DFT results

C3Ge2 in R-3m by GFN1-xTB (tight binding) → mean atomic volume 11 A^3/atom
ScTaO4 in P-1, +0.5% uniaxial strain along [100] by DFT-PBEsol → mean atomic volume 11 A^3/atom
TlCl (thallium(I) chloride) in Fm-3m by DFT-PBEsol → mean atomic volume 32 A^3/atom [lab value: TlCl (Pm-3m): volume = 29.68 Å³/atom (diffraction)]
rock-salt CaS in Fm-3m, at 1.5 GPa by PBE+D3 → mean atomic volume 22 A^3/atom [lab value: CaS (Fm-3m) at ambient pressure: volume = 23.03 Å³/atom (diffraction)]
Ga4Al3P7 in R3m, R3m order with 29% unlike pairs by GFN1-xTB (tight binding) → mean atomic volume 22 A^3/atom
PbSiSn in P3m1 by PET-MAD-S 1.6 (machine-learned potential) → mean atomic volume 32 A^3/atom
KLi2BN2 in I4/mmm by DFT (LDA) → mean atomic volume 11 A^3/atom
Ba2CdGeO5 in Pmm2, at a pressure of 6 GPa by DFT-r2SCAN → mean atomic volume 16 A^3/atom
BIr3Li3Zr2 in R3m by PET-OMat-S (machine-learned potential) → mean atomic volume 14 A^3/atom
CuAl2-type CrSb2 in I4/mcm, no spin by DFT-PBEsol → mean atomic volume 19 A^3/atom [lab value: CrSb2 (Pnnm): volume = 22.59 Å³/atom (diffraction)]
TaNb2WP4 in R3m by DFT-PBE → mean atomic volume 16 A^3/atom
O6Pb2RuTa in Fm-3m, at a pressure of 4 GPa by DFT-PBEsol → mean atomic volume 12 A^3/atom
B2 MgSc by DFT-PBE → mean atomic volume 23 A^3/atom
ordered Nb0.25Ta0.75Si in Pmmm, at a pressure of 10 GPa by DFT-PBEsol → mean atomic volume 15 A^3/atom
AlB3N4 in Pmm2, at a pressure of 1.5 GPa by PBE+D3(BJ) → mean atomic volume 10 A^3/atom
HfO6Pb2Sn in Fm-3m by DFT-PBEsol → mean atomic volume 14 A^3/atom
MgHfZr2 in Pmm2, at 4 GPa by PET-MAD-S 1.6 (machine-learned potential) → mean atomic volume 21 A^3/atom
CGeSnTa in Pmm2 by DFT-PBE → mean atomic volume 20 A^3/atom
ordered Ti0.5Zr0.5SiO4 in I-4m2 by SevenNet-l3i5 (machine-learned potential) → mean atomic volume 11 A^3/atom
ideal beta-cristobalite GeO2 in Fd-3m by CHGNet 0.3.0+D3(BJ) (machine-learned potential) → mean atomic volume 21 A^3/atom [lab value: GeO2 (P42/mnm): volume = 9.22 Å³/atom (diffraction)]
ordered Ba0.5Ca0.5Mg2P2 in P2/m, (100) plane strained biaxially by +2% by DFT-r2SCAN → mean atomic volume 24 A^3/atom
WMo3 in P2/m, +1.5% uniaxial strain along [100] by EAM (force field) → mean atomic volume 16 A^3/atom
ordered Ta0.5Nb0.5P in Imm2 by DFT-PBEsol → mean atomic volume 16 A^3/atom
HfZr2NbN4 in Cmmm by DFT-PBE → mean atomic volume 12 A^3/atom
CaO6SnTi2 in P4/mmm by MACE-MPA-0 (machine-learned potential) → mean atomic volume 12 A^3/atom
Al2Ba3Hf3 in P-4m2, at a pressure of 3 GPa by DFT-PBEsol → mean atomic volume 26 A^3/atom
Al2TaTi in C2/m, uniaxial strain ∥ [010]: +1.5% by DFT (LDA) → mean atomic volume 16 A^3/atom
WC (tungsten carbide) in P6_3mc by PET-OMAD-S (machine-learned potential) → mean atomic volume 13 A^3/atom [lab value: WC (P-6m2): volume = 10.38 Å³/atom (diffraction)]
BaGeO2S in P4/mmm, at a pressure of 10 GPa by CHGNet 0.3.0 (machine-learned potential) → mean atomic volume 15 A^3/atom
C15 HfNi2 by DFT-PBEsol → mean atomic volume 13 A^3/atom [lab value: volume = 13.72 Å³/atom (diffraction)]
As2BaCuRu in I-4m2, (001) plane strained biaxially by +1.5% by DFT-PBE → mean atomic volume 22 A^3/atom
hcp cobalt, at a pressure of 20 GPa by PET-OMat-S (machine-learned potential) → mean atomic volume 9 A^3/atom [lab value: Co (P63/mmc) at ambient pressure: volume = 11.08 Å³/atom (diffraction)]